Computed values

Mg2ZnO3 [P21/m], (100) surface, 10.2 Å film by PBE+U (remark: doubtful: it includes the strain energy of another functional's geometry) -> specific surface energy 2.57 J/m2
SiAl2 [I4/mmm] by GGA-PBE -> electronic DOS in a window of about ±0.4 eV centered on the Fermi energy 0.386 states/eV per atom
SnSb(100) [I-4m2], 5.9 Å thick by GGA-PBE -> calculated band-gap energy 0.00 eV; vs measured: bulk SnSb (alloy, R-3m): band gap 0 eV (metallic, no gap)
WMoSi4 [C2/m], neutral Mo vacancy, 36-atom cell by GGA-PBEsol -> electronic DOS in a window of about ±0.4 eV centered on the Fermi energy 0.135 states/eV per atom
La5LuO9 [Cm], N_O (site 2 of 9), 5.56% N substitution by GGA-PBEsol (remark: doubtful) -> largest single-site spin moment (m_max) 0.476 Bohr magnetons
cristobalite-type GeO2(001) [P41212], 7.3 Å thick by GGA-PBE -> specific surface energy 1.41 J/m2
niggliite (PtSn), Ga_Pt, 1 in every 16 substituted by GGA-PBE -> electronic DOS in a window of about ±0.4 eV centered on the Fermi energy 0.430 states/eV per atom
Rb4B4Se5S7 [P1] by PET-MAD-S 1.6+D3(BJ) (machine-learned potential) -> polycrystalline shear modulus in the Voigt-Reuss-Hill approximation 10.20 GPa, modulus of elasticity (Hill average) 26.50 GPa, highest Γ-point phonon frequency of the simulation cell 727.2 cm^-1, energy of mixing ΔE_mix (reference states: RbBSe3 and RbBS3, both in space group P21/c) -10.07 meV per atom, ν_VRH 0.299, longitudinal sound velocity vl (polycrystalline) 3.193 km/s
Ge2Si(100) [C2/m], H-terminated 17.8 Å slab by PET-OMat-S (machine-learned potential) -> surface formation energy with respect to the bulk and H2 molecules 0.180 J/m2
KInS2(11-20) [R-3m], 5.9 Å thick by PET-OMat-S (machine-learned potential) -> specific surface energy 0.31 J/m2
hcp Y(11-20) [P63/mmc], 5.4 Å thick by r²SCAN -> work function 2.93 eV; vs measured: Y (P63/mmc): work function 3.1 eV (photoelectric measurement)
Hf4CN3 [R-3m] by PET-MAD-S 1.6 (machine-learned potential) -> volume 11.9 Å3/atom